Calculated properties

## KSbS2 in C2/c
PBEsol results
volume: 28.6 Å³ per atom

## Sc₂SeP in #194
r2SCAN-L results
volume: 19.6 Å³ per atom

## VSeBr in P21/m
PET-OMat-S+D3(BJ) (machine-learned potential) results
volume: 22.2 Å³ per atom

## SrCa₂PbTeSe₃ in #6
PET-MAD-S 1.6 (machine-learned potential) results
volume: 29.7 Å³ per atom

## Ba₄C₃F in #221
r2SCAN-L results
volume: 24.3 Å³ per atom

## Cs₂NaAsBr₆ in #225
HSE06 results
volume: 35.0 Å³ per atom

## cinnabar (mercury sulfide) in #154
rev-vdW-DF2 results
volume: 24.6 Å³ per atom
expt.: volume 23.55 Å³/atom (diffraction)

## AlB2-type scandium diboride
TM results
volume: 9.9 Å³ per atom
expt.: volume 10.08 Å³/atom (diffraction)

## Sc₂WB₆ in #191
PET-OMAD-S (machine-learned potential) results
volume: 9.1 Å³ per atom

## CeTaSbO in #129
SevenNet-l3i5 (machine-learned potential) results
volume: 20.1 Å³ per atom

## InGaTe₂ in #140
r²SCAN results
remark: doubtful: this method may have relaxed the cell to another structure than the given one
volume: 31.4 Å³ per atom

## Ti₃Mg₂ in #166, (0001) biaxial strain, ε = -0.8%
r²SCAN results
volume: 18.7 Å³ per atom

## Hf₃S₃SeTe₂ in #157
vdW-DF3-opt2 results
volume: 25.2 Å³ per atom

## CaAg2SiSTe3 in Cm
PET-OMat-S (machine-learned potential) results
volume: 30.1 Å³ per atom

## corundum-type gallium oxide, uniaxial strain ∥ [1-100]: +4.5%
PET-OMat-S (machine-learned potential) results
volume: 10.3 Å³ per atom
expt.: unstrained Ga2O3 (C2/m): volume 10.44 Å³/atom (273 K, diffraction)

## KYIn₂I₆ in #146
r2SCANh results
volume: 46.6 Å³ per atom

## tin disulfide in #166, uniaxial strain ∥ [1-100]: +1.5%
HSE06+D3(BJ) results
volume: 21.9 Å³ per atom

## copper germanium telluride in #44
PBEsol results
volume: 26.2 Å³ per atom

## LiSrAs in #187
SevenNet-l3i5 (machine-learned potential) results
volume: 24.5 Å³ per atom
expt.: LiSrAs (Pnma): volume 23.13 Å³/atom (295 K, diffraction)

## InAu₂Bi in #6, at p = 8 GPa
HSE06 results
remark: doubtful: it relaxed to a cell whose proportions differ from the given one's by over 8%
volume: 21.1 Å³ per atom

## Zr₂MoAu in #225
r²SCAN results
volume: 19.1 Å³ per atom

## ditantalum silicide in #164
HSE06 results
volume: 17.5 Å³ per atom

## WMo₂S₅Se in #156
rVV10 results
volume: 18.9 Å³ per atom

## YPt₂In in #225
mBEEF results
volume: 19.0 Å³ per atom

## Nb₂Ru in #164
r²SCAN results
volume: 16.4 Å³ per atom

## Mg6ZnO7 in I4/mmm, +2.4% biaxial strain in the (110) plane
rigid-ion Morse (force field) results
volume: 9.8 Å³ per atom

## silicon in #206
LDA results
volume: 17.8 Å³ per atom
expt.: volume 18.26 Å³/atom (diffraction)

## B₂NP in #160
SevenNet-l3i5 (machine-learned potential) results
volume: 8.3 Å³ per atom

## NaAlAsH in #186, uniaxial strain ∥ [11-20]: +1%
PET-OMAD-S (machine-learned potential) results
volume: 18.6 Å³ per atom

## RuAgGaAl in #216
LDA results
volume: 14.1 Å³ per atom

## LaYLuF3Br6 in Cm
optPBE-vdW results
volume: 30.3 Å³ per atom

## MgYPdAu in #216
HSE06 results
volume: 19.9 Å³ per atom